Simulation summary

formula, space group, case, functional, remark, result, expt.
Sc2Se2Te, No. 71, -, PET-OMat-S (machine-learned potential), -, lowest zone-center optical phonon frequency (negative if imaginary) 40.95 cm-1, -
CuC2N3, No. 63, "(010) biaxial strain, ε = +2%", r2SCAN+D3(BJ), without LO-TO splitting, maximum zone-center phonon frequency (no LO-TO splitting) 2405 cm-1, "unstrained CuC2N3 (Cmcm): highest zone-centre phonon = 2294 cm⁻¹ (powder, Raman and infrared spectroscopy)"
Li6S2Se, No. 139, "(001) plane strained biaxially by +1.5%, remaining dimensions unchanged", PET-OMAD-S+D3(BJ) (machine-learned potential), -, energy relative to the unstrained structure 2.149 meV/atom; avg. in-plane stress (+ = tension) 1.478 GPa, -
Ti2CuAl3, R-3m, +0.75% biaxial strain in the (11-20) plane, DFT-PBEsol, -, magnetic moment per atom 0.06 Bohr magnetons per atom, -